Simulation summary

Ru3NiSi4 in Pm, -1.2% biaxial strain in the (100) plane
functional: DFT-PBEsol
volume: 13 Å³/atom

tetragonal Ga$_2$InP$_3$ in I-4m2, uniaxial strain ε = -3.6% along [100]
functional: rev-vdW-DF2
volume: 22 Å³/atom

L21 GaMnNi$_2$
functional: DFT-PBEsol
volume: 12 Å³/atom

rock-salt TiN in Fm-3m, +0.75% biaxial strain in the (001) plane
functional: AM05
volume: 9 Å³/atom
experiment: unstrained TiN (Fm-3m): volume 9.49 Å³/atom (diffraction)

Pt8Ge3Si5 in Pm, +2% uniaxial strain along [100]
functional: DFT-r2SCAN
volume: 16 Å³/atom

monoclinic Ga$_4$InAlP$_4$As$_2$ in Cm, ε$_{biax}$ = -2% in the (100) plane
functional: MACE-MPA-0 (machine-learned potential)
volume: 22 Å³/atom

tetragonal NbYO$_4$ in P-4m2
functional: AM05
volume: 11 Å³/atom
experiment: NbYO4 (C2/c): volume 12.36 Å³/atom (diffraction)

rhombohedral MgSiN$_2$ in R3m
functional: DFT (LDA)
volume: 11 Å³/atom

SnGeSi2O8 in Imm2
functional: AM05
volume: 9 Å³/atom

orthorhombic MoTiN$_2$ in Pmm2
functional: MACE-MPA-0 (machine-learned potential)
volume: 10 Å³/atom

Pd2Si in P63/mmc
functional: SevenNet-0 (machine-learned potential)
volume: 14 Å³/atom
experiment: Pd2Si (P-62m): volume 13.94 Å³/atom (diffraction)

GeBi2S2Te2 in I-4m2
functional: DFT-PBE
volume: 29 Å³/atom

trigonal MgCdSSe in P3m1
functional: RPBE
volume: 28 Å³/atom

trigonal ZnCd$_5$S$_2$Se$_4$ in P3m1
functional: DFT-PBEsol
volume: 26 Å³/atom

hexagonal ReMoP$_2$Cl$_2$ in P-6m2, P = 3 GPa
functional: DFT (LDA)
volume: 15 Å³/atom

monoclinic Al$_2$Ga$_3$InN$_6$ in Cm, ε$_{biax}$ = +1% in the (001) plane
functional: PET-MAD-S 1.6 (machine-learned potential)
volume: 12 Å³/atom